- C14 YOs2 (P63/mmc): PET-OMATPES (a learned potential that was trained on r2SCAN), at its own relaxed structure and not DFT's formation enthalpy -0.37 eV/atom [experiment: formation enthalpy = -74.4 kJ/mol (powder, direct synthesis calorimetry at 1473 K)]
- Ba6SbB3S12 (P2_1/c, monoclinic): r2SCAN0 formation enthalpy -1.71 eV/atom
- chalcopyrite AIS: vdW-DF-cx formation enthalpy -0.41 eV/atom
- BaY2CuO5 (Pnma): revPBE+D3 formation enthalpy -2.70 eV/atom [experiment: formation enthalpy = -2660 kJ/mol, or -3.063 eV/atom (orthorhombic Pnma, 298 K, dissolution calorimetry)]
- chalcopyrite cadmium silicon diarsenide (I-42d, tetragonal): vdW-DF2 formation enthalpy -0.09 eV/atom [experiment: formation enthalpy = -74.5 kJ/mol]
- Tl2TeI6 (P2_1/c, monoclinic): revTPSS formation enthalpy -0.37 eV/atom
- LaIn3 (Pm-3m, cubic): vdW-DF3-opt2 formation enthalpy -0.51 eV/atom [experiment: formation enthalpy = -49.94 kcal/mol (AuCu3 type, 298 K, DTA)]
- Pb4(BO3)2(SO4) (P2_1/c, monoclinic): HSE formation enthalpy -1.70 eV/atom
- CrS (C2/c): GGA-PBE formation enthalpy -0.52 eV/atom [experiment: formation enthalpy = -155.65 kJ/mol, or -0.8066 eV/atom (monoclinic, 298 K)]
- uranium trisilicide (Pm-3m, cubic): r2SCAN-L formation enthalpy -0.25 eV/atom [experiment: formation enthalpy = -31.2 kcal/mol, or -0.338 eV/atom (298 K)]
- LuAg2 (I4/mmm, tetragonal), at the r2SCAN geometry: RPA formation enthalpy -0.28 eV/atom
- scheelite-type barium molybdate(VI): r2SCAN+D4 formation enthalpy -2.79 eV/atom [experiment: formation enthalpy = -373.8 kcal/mol, or -2.702 eV/atom (298 K)]